* HfAuZn2 (space group F-43m): r2SCAN meta-GGA imaginary part of the interband dielectric function at 3 eV 15, imaginary part of the interband dielectric function at 5 eV 8.8
* orthorhombic Y2NiIrAl4 (space group Amm2, #38): r2SCAN meta-GGA formation energy -0.80 eV atom⁻¹
* monoclinic La4IrPtSe2 (space group P2/m, #10): r²SCAN+rVV10 color coordinate L* 58, a* -3, b* value -12, CIELAB chroma 13
* Rh4CuZn5 (space group P4/mmm): r2SCAN meta-GGA color coordinate L* 79, a* 1, b* value -1, CIELAB chroma 2
* monoclinic C6H2Cl3OTl (space group C2/c, #15): HSE06 hybrid DFT computed band gap 3.36 eV
* monoclinic BeAlF5 (space group C2/c, #15): r2SCAN meta-GGA minimum Be–F interatomic distance 1.54 Å, minimum Al–F interatomic distance 1.80 Å
* triclinic Ca2MgMn2O8·2H2O (space group P-1, #2): HSE06 hybrid DFT computed Eg (direct) 3.76 eV
* orthorhombic NiCuAl (space group Cmcm, #63): r2SCAN meta-GGA ρλ along the worst axis 15.1 ×10⁻¹⁶ Ω m²
* tetragonal Mg2SnS4 (space group P4_122, #91): r2SCAN meta-GGA Sn 5s electron count per atom (filled states) 1.2, occupied Sn 5s band center relative to the valence band maximum -7.64 eV, Sn 5p electron count per atom (filled states) 2.0, S 3p electron count per atom (filled states) 5.0, occupied S 3p band center relative to the valence band maximum -1.75 eV
* tetragonal Sr2BiF2 (space group I4/mmm, #139): r2SCAN meta-GGA Bader volume averaged over Sr sites 18.5 Å3, Bader volume averaged over Bi sites 52.4 Å3, Bader volume averaged over F sites 14.8 Å3
* AlCm3TiS7 (space group P63): r2SCAN meta-GGA abs(ms) on Cm (SOC) 6.51 Bohr magnetons, magnitude of the spin contribution to the titanium magnetic moment in the presence of SOC 1.20 Bohr magnetons, net spin moment with SOC 4.84 μB per formula unit
* orthorhombic Ca3Cu (space group Pnma, #62): r2SCAN meta-GGA 3d-projected local density of states at the Fermi level per eV per calcium atom 0.66, 3d-projected local density of states at the Fermi level per eV per copper atom 0.046
* orthorhombic La2NiRh2Si3 (space group Amm2, #38): r2SCAN meta-GGA mean imaginary dielectric constant ε₂ due to interband transitions at wavelengths of 800 to 2500 nm 33
* tetragonal Mg2SnGeP4 (space group I-4, #82): r2SCAN meta-GGA main component Vzz of the EFG tensor at P -8.88 ×10²¹ V/m², quadrupole asymmetry parameter for phosphorus 0.80
* HgS (space group P42/mnm): r²SCAN+rVV10 solar absorptivity of the opaque material 75 %, visible transmittance T_vis at a film thickness of 10 nm 66 %, width of the hyperbolic frequency range 0.00 eV, mean imaginary dielectric constant ε₂ due to interband transitions at wavelengths of 800 to 2500 nm 2.8
* Co2PtSe4 (space group Fd-3m): r2SCAN meta-GGA Drude plasma energy ħΩ_p 2.86 eV, r.m.s. Fermi speed 3.70 ×10⁵ m/s, bulk resistivity × electron mean free path 24.4 ×10⁻¹⁶ Ω m²
* monoclinic RbGaAs (space group C2/m, #12): r²SCAN+rVV10 hole mass 8° off the a-axis 0.30 m₀, mh* along b 1.2 m₀, valence-band hole effective mass at an angle of 8° to the reciprocal axis c* 1.7 m₀
* trigonal Y2H2BrCl3 (space group P3m1, #156): r²SCAN+rVV10 computed band gap 4.46 eV
* Ta5NbMn4 (space group P4/mmm): r2SCAN meta-GGA minimum Ta–Mn interatomic distance 2.64 Å, minimum Ta–Nb interatomic distance 2.86 Å
* hexagonal SrAu3Bi3 (space group P6_3/m, #176): r²SCAN+rVV10 g(EF) 0.23 per eV per atom
* monoclinic LaVO3: HSE06 hybrid DFT computed band gap 2.67 eV; vs measured: LaVO3 (Pnma): optical gap = 1.1 eV (at an unstated temperature)
* YAg6Zn6 (space group Immm): r2SCAN meta-GGA atomic volume 16.6 Å^3/atom
* tetragonal KBa2Nb3O10 (space group P4/mmm, #123): r²SCAN with spin–orbit coupling SOC-induced valence-band spin splitting 0.00 meV, linear-in-k valence-band spin-splitting parameter 0.00 eV Å, conduction-band spin splitting Δc 0.00 meV, spin-splitting parameter α of the conduction band 0.00 eV Å
* orthorhombic Nb12NiIn3 (space group Pmmm, #47): r2SCAN meta-GGA Nb 4d electron count per atom (filled states) 4.3, band center ε_4d − EF of occupied Nb states -1.89 eV, Ni 3d electron count per atom (filled states) 8.7, band center ε_3d − EF of occupied Ni states -2.25 eV, In 5s electron count per atom (filled states) 1.0, band center ε_5s − EF of occupied In states -6.58 eV
* trigonal AcRhTeO6 (space group P312, #149): HSE06 hybrid DFT computed Eg (direct) 4.08 eV, computed band-gap energy (incl. SOC) 3.73 eV, computed Eg^dir (with SOC) 3.97 eV
* UO3 (space group P212121): HSE06 hybrid DFT computed Eg (direct) 3.81 eV, computed band-gap energy (incl. SOC) 3.33 eV, computed Eg^dir (with SOC) 3.33 eV; vs measured: UO3 (P21): band gap = 2.17 eV (experimental value quoted from Idriss); UO3 (phase not stated): band gap = 2.3 eV
* monoclinic Mg8Rh2Ir (space group C2/m, #12): r2SCAN meta-GGA minimum Mg–Rh interatomic distance 2.64 Å, minimum Mg–Ir interatomic distance 2.72 Å, shortest Mg–Mg distance 2.78 Å
* triclinic C20H18N4NiO6 (space group P-1, #2): r²SCAN+rVV10 C11 28.5 GPa, C12 20.2 GPa, C13 16.8 GPa, C22 109 GPa, C23 14.2 GPa, C33 24.7 GPa
* monoclinic Pb3GeO5 (space group P2_1, #4): r2SCAN meta-GGA linear pressure coefficient of Eg 13.1 meV/GPa, computed hydrostatic deformation potential of the gap (dE_g/dlnV) -0.40 eV, computed slope of the minimum direct gap vs. ln(V/V0) 0.96 eV, inverse volume compressibility 30.3 GPa
* tetragonal Ni3RuAl4 (space group P4/mmm, #123): r2SCAN meta-GGA absorption cross section per unit volume of a small sphere in water from 400 to 700 nm 23 μm²/μm³, absorption cross section per unit volume of a small sphere in water from 700 to 1350 nm 7.3 μm²/μm³
* monoclinic C3H5N3S (space group P2_1/c, #14): r²SCAN+rVV10 rigidity modulus 4.8 GPa, elastic modulus (E) 12.7 GPa, Poisson ratio 0.31, D_calc 1.47 g/cm^3, inverse volume compressibility 11.2 GPa, universal elastic anisotropy (AU) 4.2
* monoclinic MnAu2F8 (space group P2_1/c, #14): r²SCAN+U formation energy -1.71 eV atom⁻¹